{"compound": "SnPbGe4Si10", "space_group": "Amm2", "system": "+1.5% biaxial strain in the (010) plane", "method": "r2SCANh", "calculated band gap Eg [eV]": 0.93}
{"compound": "NaCl-type KBr", "system": "uniaxial [111] strain of -3%", "observed": "unstrained KBr (Fm-3m): band gap = 7.4 eV", "method": "evGW0@r2SCAN", "calculated band gap Eg [eV]": 7.69}
{"compound": "CSe2", "space_group": "Pna21", "method": "mBEEF", "calculated band gap Eg [eV]": 2.53}
{"compound": "HfTiZrS3Se3", "space_group": "R3", "method": "TPSS", "calculated band gap Eg [eV]": 0.30}
{"compound": "GeIn2S4", "space_group": "C2/m", "method": "r2SCAN0", "calculated band gap Eg [eV]": 1.92}
{"compound": "Cs5KAs2", "space_group": "P-6m2", "method": "WC", "calculated band gap Eg [eV]": 0.00}
{"compound": "In3AlP2Sb2", "space_group": "P3m1", "system": "biaxially strained by -0.5% in the (10-10) plane", "method": "LAK", "calculated band gap Eg [eV]": 0.00}
{"compound": "SmAg2Ge2", "space_group": "I4/mmm", "method": "r2SCAN-L", "calculated band gap Eg [eV]": 0.00}
{"compound": "Mg3MoN3", "space_group": "Cmcm", "method": "PBEsol", "calculated band gap Eg [eV]": 0.00}
{"compound": "MgSiN2", "space_group": "Cm", "observed": "MgSiN2 (Pna21): band gap = 5.6 eV (X-ray emission and absorption)", "method": "evGW0@r2SCAN", "calculated band gap Eg [eV]": 4.24}
{"compound": "SnSi5C2", "space_group": "Pmm2", "system": "+3.6% shear strain between [010] and [100]", "method": "LDA", "calculated band gap Eg [eV]": 0.00}
{"compound": "Pb2ZnSSe2", "space_group": "Cmc2_1", "method": "evGW0@r2SCAN", "calculated band gap Eg [eV]": 1.67}
{"compound": "TaMoSi2C4", "space_group": "P3m1", "system": "P3m1 order with 30% unlike pairs", "method": "HSE06", "calculated band gap Eg [eV]": 0.00}
{"compound": "wurtzite InAs", "space_group": "P63mc", "system": "+3% uniaxial strain along [0001]", "observed": "InAs (wurtzite, P63mc): band gap = 0.44 eV (nanostructure, 300 K, polarized photocurrent spectroscopy)", "method": "PBE0", "calculated band gap Eg [eV]": 0.90}
{"compound": "MnCu2Ga", "space_group": "Fm-3m", "system": "initially in the Fm-3m phase", "method": "r2SCAN-L", "calculated band gap Eg [eV]": 0.00}
{"compound": "BaSr3SeTe3", "space_group": "Amm2", "system": "biaxially strained by +1% in the (010) plane", "method": "TPSSh", "calculated band gap Eg [eV]": 2.37}